Calculated properties

IrO2 (P42/mnm), (001) surface, 7.9 Å film | DFT-PBEsol | mean nearest-neighbour (NN) spacing: 1.925 angstrom | height difference between the highest and lowest nuclei in the film: 6.345 angstrom | minimum distance between any two atoms: 1.891 angstrom
Ti2CN (P4/mmm) | r2SCAN+rVV10 | density of electronic states g(E) within roughly 0.4 eV on either side of the Fermi level: 0.300 states/eV per atom | Hill shear modulus: 213.9 GPa | isotropic Young's modulus in the Voigt–Reuss–Hill (VRH) scheme: 513.8 GPa | energy relative to the composition-weighted average of TiN and TiC in their Fm$\bar{3}$m forms: -37.77 meV/atom | Poisson's ratio from the Hill-averaged bulk and shear moduli: 0.201 | aggregate compressional wave velocity V$_{P}$: 10.49 km s⁻¹ [experiment: Ti2CN (alloy, Fm-3m): Young's modulus = 430 GPa (sound velocity), Poisson's ratio = 0.17 (sound velocity)]
tetragonal MoGeSi (I4mm) | PBE+D2 (remark: doubtful: it includes the strain energy of another functional's geometry) | formation energy from the elements: -0.32 eV atom⁻¹
rhombohedral ordered Ga$_{0.5}$Al$_{0.5}$Sb (R3m), (11$\bar{2}$0) slab, 8.8 Å film | HSE06@PBE | conduction band minimum below the vacuum level: 3.72 eV
rhombohedral ordered Sn$_{0.25}$Ge$_{0.75}$ (R3m), (11$\bar{2}$0) slab, 6.4 Å film, hydrogen-capped | DFT-PBE | VBM depth below vacuum: 4.66 eV
wurtzite cadmium(II) selenide, (11$\bar{2}$0) slab, 6.4 Å film | DFT-PBE | calculated energy gap: 1.79 eV [experiment: bulk CdSe (hexagonal, P63mc): band gap = 1.74 eV]
PbZnSeTe (R3m), neutral Se vacancy, 28-atom cell, from the pure elements | PBE+D3(BJ) | formation enthalpy: 1.65 eV
LaSiGeTaO8 (I-4m2), (100) surface, 3.5 Å film | DFT-r2SCAN | VBM depth below vacuum: 6.96 eV
tetragonal Li$_{3}$Ti$_{8}$O$_{16}$ (P$\bar{4}$m2), neutral N$_{\mathrm{i}}$, 27-atom cell | GFN1-xTB (tight binding) | density of electronic states g(E) within roughly 0.4 eV on either side of the Fermi level: 0.365 states/eV per atom
3C-carborundum (F$\bar{4}$3m), (1 1 0) slab, 4.6 Å film, hydrogen-capped | HSE06@PBE | calculated energy gap: 3.72 eV [experiment: bulk SiC (3C, F-43m): band gap = 2.36 eV (300 K)]
ScZnInO4 (R3m), (11-20) surface, 3.4 Å film | DFT-PBEsol (remark: doubtful: it includes the strain energy of another functional's geometry) | E$_{surf}$: 1.04 J/m²
orthorhombic Ga$_{4}$P$_{2}$NAs (Ima2) | DFT-PBE (remark: doubtful: it includes the strain energy of another functional's geometry) | energy relative to the composition-weighted average of Ga$_{4}$P$_{3}$As and Ga$_{4}$N$_{3}$As in their Amm2 forms: 70.43 meV/atom
tetragonal TaTiC$_{2}$ (P4/mmm), (1 1 0) slab, 6.6 Å film | DFT-PBEsol | density of electronic states g(E) within roughly 0.2 eV on either side of the Fermi level: 0.249 states/eV per atom
3R graphite (carbon) | vdW-DF | average volume per atom: 8.8 Å³/atom [experiment: volume = 8.74 Å³/atom (diffraction)]
ordered Al$_{0.75}$Ga$_{0.25}$Se, isolated sheet | DFT-HSE06 | calculated energy gap: 2.76 eV
trigonal Ba$_{2}$Sr$_{3}$Ta$_{2}$Nb$_{2}$O$_{15}$ (P3m1) | DFT-PBE (remark: doubtful: it includes the strain energy of another functional's geometry) | energy relative to the composition-weighted average of Ba$_{5}$Ta$_{2}$Nb$_{2}$O$_{15}$ and Sr$_{5}$Ta$_{2}$Nb$_{2}$O$_{15}$ in their P$\bar{3}$m1 forms: 4.468 meV/atom
K5Cl3Br2 (C2/m), (100) surface, 6.6 Å film | DFT-r2SCAN | E$_{surf}$: 0.44 J/m²
AuCu3Sn4 (C2/m), (010) surface, 10.5 Å film | PET-OMat-S (machine-learned potential) | E$_{surf}$: 0.74 J/m²
CaPd2Si2 (I4/mmm), (100) surface, 6.2 Å film | DFT-r2SCAN (remark: doubtful) | density of electronic states g(E) within roughly 0.2 eV on either side of the Fermi level: 0.551 states/eV per atom
cubic TaW (Pm$\bar{3}$m), (1 1 0) slab, 4.6 Å film | DFT-PBE | workfunction: 4.62 eV
WMoN (Imma) | DFT-PBE | density of electronic states g(E) within roughly 0.2 eV on either side of the Fermi level: 0.512 states/eV per atom
monoclinic InScAl$_{2}$O$_{6}$ (P2$_{1}$/c), (0 0 1) slab, 10.3 Å film | vdW-DF-cx | conduction band minimum below the vacuum level: 5.30 eV
tetragonal V$_{2}$CN (P4/mmm), (1 1 0) slab, 8.3 Å film | DFT (LDA) | E$_{surf}$: 1.64 J/m²
CrFeCoZn (F-43m) | DFT-PBEsol | net magnetic moment μ: 1.70 μB per atom
Li2Au5 (C2/m), (110) surface, 8.0 Å film | DFT-PBEsol (remark: doubtful) | density of electronic states g(E) within roughly 0.2 eV on either side of the Fermi level: 0.275 states/eV per atom
monoclinic CoPtNi$_{2}$Si$_{4}$ (Pm), Ga$_{\mathrm{Si}}$ (site 2 of 4), 25% Ga | DFT-r2SCAN | density of electronic states g(E) within roughly 0.4 eV on either side of the Fermi level: 0.334 states/eV per atom
monoclinic WMoS$_{2}$Se$_{2}$ (Pm) | revTPSS (remark: doubtful: it includes the strain energy of another functional's geometry) | formation energy from the elements: -0.75 eV atom⁻¹
orthorhombic nickel monogermanide | DFT-PBEsol | a-axis length: 5.325 angstrom | unit-cell parameter b: 3.433 angstrom | lattice parameter c: 5.740 angstrom | crystallographic density D$_{x}$: 8.313 g/cc | mean nearest-neighbour (NN) spacing: 2.324 angstrom | minimum distance between any two atoms: 2.324 angstrom [experiment: a = 5.381, b = 3.428, c = 5.811 Å (on the paper's own axes)]
VSnSe4 (P2/m), sheet, 1 layer | PBE+D3(BJ) | workfunction: 5.43 eV
rhombohedral NiTiCl$_{6}$ (R3), isolated sheet, 2 layers | DFT (LDA) (remark: doubtful) | m$_{e}$*: 2.67 mₑ
Pt5Au3 (I4/mmm), Pd substituting for Au (next to 4 Au and 8 Pt), 1 in 12 | RPBE (remark: doubtful: it includes the strain energy of another functional's geometry) | substitutional energy: -0.29 eV
tetragonal CrN (chromium(III) nitride) (I4/mmm), neutral Va$_{\mathrm{N}}$, 32-atom cell | DFT-PBE (remark: doubtful) | density of electronic states g(E) within roughly 0.4 eV on either side of the Fermi level: 0.640 states/eV per atom | spin polarization near the Fermi level: -0.44 %